Simulation summary

orthorhombic Si$_3$Ge$_5$ in Pmm2, -0.75% biaxial strain in the (100) plane by DFT-PBEsol -> energy relative to the unstrained cell 1.383 meV/atom, mean in-plane stress, positive in tension -1.350 GPa
rhombohedral Zr$_3$Si$_3$N$_8$ in R3 by DFT-PBE -> volume 12.0 Å³ per atom
orthorhombic SnSi$_3$C$_2$Ge$_2$ in Cmm2, at 5 GPa by GFN1-xTB (tight binding) -> volume 15.7 Å³ per atom
Mo$_2$SSe$_3$, sheet, -1.5% biaxial strain in its plane by PBE0@PBE -> calculated band gap 2.84 eV
InS, sheet, +1.5% biaxial strain in its plane by HSE06@PBE -> calculated band gap 2.48 eV
Ti2PdCu in Pmm2 by MACE-MPA-0 (machine-learned potential) -> shear modulus (Hill average) 31.84 GPa, Young's modulus (Hill average) 88.57 GPa, Poisson's ratio (Hill average) 0.391, longitudinal speed of sound in a polycrystal 4.919 km/s, transverse speed of sound in a polycrystal 2.081 km/s, elastic Debye temperature 284.0 K
rhombohedral MnSe in R-3m, -2% biaxial strain in the (0001) plane by DFT-PBE -> largest spin moment on one atom 4.027 μB, energy relative to the unstrained cell 6.356 meV/atom, mean in-plane stress, positive in tension -2.352 GPa
cubic perovskite RbMgF3 in Pm-3m by SevenNet-0 (machine-learned potential) -> bulk modulus 63 GPa
tetragonal Pb$_3$Zr$_2$O$_7$ in I4/mmm, at 6 GPa by DFT (r2SCAN) -> electron effective mass 0.42 electron masses
orthorhombic Hf$_2$SnSe$_6$ in Immm, at 1 GPa by DFT-PBE -> density of states within about 0.2 eV of the Fermi level 0.421 states/eV per atom
NaSn2 in Fd-3m by PW91 (remark: doubtful: it includes the strain energy of another functional's geometry) -> energy relative to the I4/mmm structure 134.5 meV/atom
cubic ReNb in Pm-3m, at 4 GPa by LAK -> volume 16.7 Å³ per atom
CuPt-ordered InGaSb2 in R3m by DFT (LDA) -> volume 31.1 Å³ per atom
trigonal Sn$_2$GeSeTe$_2$ in P-3m1 by optB88-vdW -> volume 30.6 Å³ per atom
RuSn2 in I4/mcm by WC -> density of states within about 0.2 eV of the Fermi level 0.665 states/eV per atom
orthorhombic Hf$_4$Sn$_2$SiGeO$_{16}$ in Pmmm, -0.5% uniaxial strain along [010] by PET-OMat-S (machine-learned potential) -> energy relative to the unstrained cell 0.303 meV/atom, uniaxial stress, positive in tension -1.609 GPa
tetragonal LiTaO$_3$ in P4/mbm by DFT (r2SCAN) (remark: doubtful: it includes the strain energy of another functional's geometry) -> energy relative to the R3c structure 94.98 meV/atom
tetragonal YSc$_4$AlN$_6$ in P4mm, +1% biaxial strain in the (001) plane by DFT-PBEsol -> volume 11.5 Å³ per atom
ZrSSe, sheet, +0.5% biaxial strain in its plane by DFT-PBE -> hole mass (harmonic mean over directions) 0.201 m_e
trigonal In$_2$AlP$_2$As in P3m1, -3% biaxial strain in the (0001) plane by AM05 -> electron effective mass 0.07 electron masses
beta-Sn$_3$N$_4$ by DFT (r2SCAN) (remark: without LO-TO splitting) -> highest zone-center phonon 777 cm⁻¹
rhombohedral Al$_2$PAs in R3m, -0.75% uniaxial strain along [11-20] by GFN1-xTB (tight binding) (remark: without LO-TO splitting) -> highest zone-center phonon 394 cm⁻¹
orthorhombic Ti$_2$PdAu in Pmm2, +0.75% uniaxial strain along [001] by DFT-PBEsol -> longest distance from Pd to its first shell of neighbours 2.913 Å, mean transverse strain -0.219 %
scheelite-type HfGeO$_4$ by DFT-PBEsol -> volume 10.2 Å³ per atom; vs experiment: volume = 10.34 Å³/atom (diffraction)